Simulation summary

1. Fe2O3 (iron oxide) in Ia-3: r²SCAN+U shear modulus G 83 GPa, modulus of elasticity 219 GPa; vs expt.: Fe2O3 (R-3c): Young's modulus 228 GPa (298 K); Fe2O3 (hematite, R-3c): shear modulus 91 GPa (298 K, isotropic average)
2. Dy3CoGe3 in C2/m: r2SCAN meta-GGA shear modulus G 62 GPa, modulus of elasticity 152 GPa
3. MgSbF5 in P21/c: r2SCAN meta-GGA shear modulus G 29 GPa, modulus of elasticity 73 GPa
4. VNi8 in I4/mmm: r2SCAN meta-GGA shear modulus G 105 GPa, modulus of elasticity 273 GPa
5. intermetallic ErScIn6 in P4/mmm: r²SCAN+rVV10 shear modulus G 29 GPa, modulus of elasticity 76 GPa
6. TiVC2 (titanium vanadium carbide) in R-3m: r2SCAN meta-GGA shear modulus G 217 GPa, modulus of elasticity 522 GPa
7. MgCuSn in F-43m: r2SCAN meta-GGA shear modulus G 41 GPa, modulus of elasticity 104 GPa
8. melilite-type Ca2MgGe2O7: r2SCAN meta-GGA shear modulus G 19 GPa, modulus of elasticity 54 GPa
9. intermetallic CaAg6Al2 in P4/mmm: r2SCAN meta-GGA shear modulus G 24 GPa, modulus of elasticity 65 GPa
10. intermetallic MgCuZn in Imma: r2SCAN meta-GGA shear modulus G 60 GPa, modulus of elasticity 148 GPa
11. Hf4C3O in Cmmm: r²SCAN+rVV10 shear modulus G 183 GPa, modulus of elasticity 439 GPa
12. intermetallic ZrNb7Ga24 in P4/mmm: r2SCAN meta-GGA shear modulus G 99 GPa, modulus of elasticity 237 GPa